Computed values

Q: What does SOGGA give for Cd7S4Se3 (Imm2)?
A: The conduction-band effective mass is 0.08 m_e.

Task: estimate the r2SCAN-L result for WP2 (Cmc21) (+4.5% shear strain between [010] and [100]).
Answer: calculated band gap Eg 0.0 eV
Experimentally, unstrained WP2 (Cmc21) has a band gap of 0 eV (a metal, no gap).

Task: estimate the mBJ result for cubic ScPdP (F4̄3m).
Answer: calculated band gap Eg 0.7 eV

Q: What does HSE06 give for orthorhombic HfTiSi (Ima2) (remark: doubtful: it includes the strain energy of another functional's geometry)?
A: The relative total energy (P6̄2m phase taken as zero) is 84.30 meV/atom.

Q: What does PET-MAD-S 1.6 (machine-learned potential) give for tetragonal La₃O₄I (P4/mmm)?
A: The lowest zone-center optical phonon frequency (negative if imaginary) is 52.67 cm^-1.

Q: What does r2SCAN+D3(BJ)-ATM give for tetragonal Ca₂ScAg₃ (P4/mmm)?
A: The calculated band gap Eg is 0.0 eV.

Q: What does PET-MAD-S 1.6 (machine-learned potential) give for tetragonal Sc₂VPO₈ (I4̄m2)?
A: The transverse elastic wave velocity in the polycrystal is 4.240 km s⁻¹ and the Debye temperature derived from elastic moduli is 632.0 K.

Q: What does PBEsol give for orthorhombic Cu₂GeSe₃?
A: The mean atomic volume is 21 A^3/atom.
Experimentally, Cu2GeSe3 (Cc) has a volume of 21.48 Å³/atom (293 K, diffraction).

Q: What does r2SCAN give for CoNi5 (Cmmm)?
A: The formation energy is 0.0 eV/atom.

Q: What does r2SCAN+D3(BJ)-ATM give for orthorhombic Be₃CdSe₂Te₂ (Fmm2)?
A: The formation energy is -0.6 eV/atom.

Q: What does LDA give for tetragonal Cu₂PS₄ (I4̄2m) ((001) biaxial strain, ε∥ = +2.4%, ε⊥ = 0)?
A: The calculated band gap Eg is 0.0 eV.

Q: What does PBEsol+D3(BJ) give for tetragonal ordered Mg₀.₅Zn₀.₅PbAs₂ (I4̄)?
A: The formation energy is 0.1 eV/atom.

Q: What does PBEsol give for MoPd5 (Cmmm)?
A: The Debye temperature derived from elastic moduli is 377.1 K.

Task: estimate the HSE12s result for trigonal Nb₂Os (P3̄m1).
Answer: mean atomic volume 16 A^3/atom

Q: What does LDA give for rhombohedral Ta₂W₃Mo₂ (R3̄m)?
A: The mean atomic volume is 16 A^3/atom.

Task: estimate the HSE06 result for rhombohedral Ba₂CaTa₂O₈ (R3̄m) (remark: doubtful: it includes the strain energy of another functional's geometry).
Answer: enthalpy of mixing ΔH_mix from the R3̄m end members Ba₃Ta₂O₈ and Ca₃Ta₂O₈ 48.35 meV/atom

Q: What does WC give for tetragonal HfTi₂Ru (P4/mmm) (remark: doubtful: it includes the strain energy of another functional's geometry)?
A: The formation energy is -0.3 eV/atom.

Q: What does r2SCAN+rVV10 give for tetragonal Zr₂RuZn (P4/mmm) (remark: doubtful)?
A: The Fermi-surface average of vF is 3.680 10⁵ m/s.

Task: estimate the GAM result for Ta3Mo5 (Cmmm).
Answer: mean atomic volume 17 A^3/atom

Q: What does HSE06+D3 give for WMoSe4 (Cm)?
A: The calculated lowest direct bandgap is 1.853 eV.
In the lab, WMoSe4 (alloy, P63/mmc) shows a smallest direct gap of 1.6 eV (80 K, reflectance).

Q: What does MACE-MPA-0 (machine-learned potential) give for monoclinic BiAlO₃ (Cm)?
A: The mean atomic volume is 13 A^3/atom.

Q: What does rVV10 give for rhombohedral Li₂HfCl₆ (R3̄)?
A: The mean atomic volume is 22 A^3/atom.

Task: estimate the r2SCAN result for Cu2SiS3 (Imm2) (-1.5% biaxial strain in the (010) plane).
Answer: mean atomic volume 17 A^3/atom

Q: What does PBEsol give for monoclinic Ta₂Ti₄CN₂ (C2)?
A: The mean atomic volume is 13 A^3/atom.

Q: What does HSE06 give for trigonal ordered Cd₀.₂₅Zn₀.₇₅S₀.₅Se₀.₅ (P3m1)?
A: The calculated lowest direct bandgap is 2.421 eV.

Q: What does MACE-MPA-0 (machine-learned potential) give for orthorhombic LaAg₂Pt₃ (Cmmm)?
A: The K0 is 118 GPa.

Task: estimate the PBEsol result for orthorhombic YTiNO₂ (I2₁2₁2₁).
Answer: K0 202 GPa

Task: estimate the r2SCAN-L result for cubic ordered Ba₀.₅Ca₀.₅ (Fd3̄m) (remark: doubtful).
Answer: electronic density of states near the Fermi level (within about 0.2 eV) 1.271 states/eV per atom and Fermi-surface average of vF 2.125 10⁵ m/s

Q: What does rVV10 give for hexagonal NbSe₂ (P6₃/mmc)?
A: The mean atomic volume is 23 A^3/atom.
Experiment gives NbSe2 (P-6m2) a volume of 21.56 Å³/atom (diffraction).

Q: What does HSE06 give for tetragonal YFe₂Ge₂ (I4/mmm) (remark: doubtful: it relaxed to a cell whose proportions differ from the given one's by over 8%)?
A: The mean atomic volume is 17 A^3/atom.

Task: estimate the PBEsol result for Rb3InP2 (Ibam) (on the lattice of K3InP2) (remark: doubtful).
Answer: relative permittivity εr (electronic contribution, averaged over directions) 6.721 and isotropically averaged refractive index n(λ → ∞) 2.593

Task: estimate the rVV10 result for trigonal Ca₂In₂S₅ (P3̄m1) ((0001) biaxial strain, ε = +0.8%).
Answer: lowest zone-center optical phonon frequency (negative if imaginary) 31.04 cm^-1